Task: estimate the HSE06 result for RaHfS₃ (radium hafnium sulfide) (#62).
Answer: calculated band gap 1.81 eV

Q: What does HSE06 give for Ba2CaBr3Cl3 (P-62m)?
A: The calculated band gap is 4.81 eV.

Q: What does HSE06+D3 give for HOF (#19)?
A: The calculated band gap is 6.32 eV.

Q: What does r²SCAN give for La3Yb (Pm-3m)?
A: The calculated band gap is 0.00 eV.

Q: What does GW (G₀W₀@r2SCAN) give for LiTaOF₄ (#9)?
A: The calculated band gap is 7.65 eV.

Task: estimate the HSE06 result for NaScAs₂O₇ (#5).
Answer: calculated band gap 5.87 eV

Task: estimate the r²SCAN result for LiLuO₂ (lithium lutetium oxide) (#113).
Answer: calculated band gap 4.90 eV

Q: What does HSE06 give for BiHgO₂I (#99)?
A: The calculated band gap is 2.51 eV.

Q: What does vdW-DF-cx give for rhombohedral GeSe (R3m)?
A: The calculated band gap is 0.33 eV.
In the lab, GeSe (Pnma) shows a band gap of 1.0 eV (single crystal, optical absorption).

Q: What does r²SCAN give for Ti₃ON (#44)?
A: The calculated band gap is 0.00 eV.

Q: What does HSE06 give for 2H-YCuO₂ (#194)?
A: The calculated band gap is 3.96 eV.
In the lab, YCuO2 (phase not stated) shows an optical gap of 3.5 eV.

Task: estimate the HSE06 result for Sn3(PO4)2 (P21/c).
Answer: calculated band gap 3.36 eV

Task: estimate the DD-r2SCANH with spin-orbit coupling result for ordered NaBr₀.₅Cl₂.₅ (#12).
Answer: calculated band gap 4.35 eV

Q: What does HSE06 give for ordered K₁.₅Na₀.₅PO₃F (#164)?
A: The calculated band gap is 6.37 eV.

Task: estimate the r2SCAN+rVV10 result for CuSeCN (#186).
Answer: calculated band gap 2.09 eV

Task: estimate the GW (G₀W₀@r2SCAN) result for KMgP (potassium magnesium phosphide) (#129).
Answer: calculated band gap 3.04 eV

Q: What does HSE06 give for In(NO₂)Cl₂ (#15)?
A: The calculated band gap is 4.73 eV.

Q: What does r2SCAN+rVV10 give for PtSnS (platinum tin sulfide) (#29)?
A: The calculated band gap is 0.77 eV.

Task: estimate the r²SCAN result for intermetallic Ba₂AgAuPb₆ (#38).
Answer: calculated band gap 0.00 eV

Task: estimate the r²SCAN result for LiSmP4O12 (C2/c) (remark: 4f levels left out).
Answer: calculated band gap 6.94 eV

Q: What does HSE06 give for Ba₂Mg₂SnN₄ (barium magnesium tin nitride) (#72)?
A: The calculated band gap is 2.69 eV.

Task: estimate the GW (G₀W₀@r2SCAN) result for Sr₃As₂O₃Te₃ (#160) (start: r²SCAN).
Answer: calculated band gap 1.65 eV

Task: estimate the HSE06 result for InI (indium iodide) (#63).
Answer: calculated band gap 1.70 eV

Task: estimate the HSE06 result for In₂O₂(CO₃) (#63).
Answer: calculated band gap 3.13 eV